Calculated properties

* hexagonal MgS (magnesium sulphide) in #186: DFT-r2SCAN mass density 2.062 g/cc, nearest-neighbor distance averaged over all atoms 2.451 angstrom, length of lattice vector a 4.009 angstrom, cell length c 26.08 angstrom, mean bond length between the Mg site and its 4 nearest neighbours 2.452 angstrom [experiment: MgS (cubic, Fm-3m): density = 2.68 g/cm³ (298 K)]
* cubic NbO (niobium monoxide) in #221, uniaxial strain ε = +0.5% along [111]: DFT-r2SCAN V/N 12.5 Å³/atom [experiment: unstrained NbO (Pm-3m): volume = 12.44 Å³/atom (diffraction)]
* rhombohedral MgZnSe2 in #166: SCAN+rVV10 average electron effective mass 0.23 m_0
* Nb3RuMo4 in P4/mmm: r2SCAN+rVV10 V/N 16.1 Å³/atom
* cubic TiAu2Zn in #225: WC (remark: doubtful: it includes the strain energy of another functional's geometry) formation energy from the elements -0.38 eV atom⁻¹
* trigonal V2C (divanadium carbide) in #162: DFT-r2SCAN ab-plane electron-phonon resistivity at 300 K 43.02 micro-ohm cm, c-axis resistivity due to electron-phonon scattering at 300 K 28.28 micro-ohm cm, λep 0.280, electron MFP at 300 K 5.140 nm
* rhombohedral AgIn2BiI6 in #146: PET-MAD-S 1.6 (machine-learned potential) stiffness matrix element C44 4.32 GPa, Poisson's ratio νH in the Hill approximation 0.415, polycrystalline longitudinal sound velocity 2.023 km/s, polycrystalline shear wave velocity 0.770 km/s, θD from the mean sound velocity 75.05 K
* cubic K2PbZnF6 in #225: DFT-r2SCAN V/N 17.0 Å³/atom